Mg2SnGeN4 (space group No. 7) / DFT-PBE / atomic volume 13.2 Å³ per atom
GaBNSb (space group No. 187) / PBE+D3(BJ) / atomic volume 19.7 Å³ per atom
ScGeSbTe4 (space group R3m), +1% biaxial strain in the (0001) plane / rVV10 / atomic volume 31.7 Å³ per atom
BiVO3 (space group No. 99) / MACE-MPA-0 (machine-learned potential) / atomic volume 13.1 Å³ per atom
zinc-blende ZnS / DFT (LDA) / atomic volume 19.0 Å³ per atom; vs experiment: volume 19.09 Å³/atom (diffraction)
TiMoAlC (space group No. 164) / DFT-PBEsol / atomic volume 13.3 Å³ per atom
Ga2NP (space group No. 156) / DFT-PBEsol / atomic volume 15.5 Å³ per atom
FeSi (space group No. 216) / CHGNet 0.3.0 (machine-learned potential) / atomic volume 16.5 Å³ per atom
Zr2FeNi3 (space group No. 166) / optB88-vdW / atomic volume 13.9 Å³ per atom
Pb3ZnS4 (space group No. 166) / MACE-MPA-0+D3(BJ) (machine-learned potential) / atomic volume 23.2 Å³ per atom
AlBNP (space group No. 8) / DFT-PBEsol / atomic volume 11.8 Å³ per atom
CdHgTe2 (space group No. 156) / PET-MAD-S 1.6+D3(BJ) (machine-learned potential) / atomic volume 34.7 Å³ per atom
B2 NiBe / DFT-PBE / atomic volume 8.9 Å³ per atom
Pt3Cd4 (space group No. 12), (001) in-plane biaxial strain of -1.5% / PET-OMat-S (machine-learned potential) / atomic volume 20.7 Å³ per atom
HfMo2N3 (space group No. 8) / PET-MAD-S 1.6 (machine-learned potential) / atomic volume 10.7 Å³ per atom
SnGeSi2O8 (space group C2) / DFT (r2SCAN) / atomic volume 15.1 Å³ per atom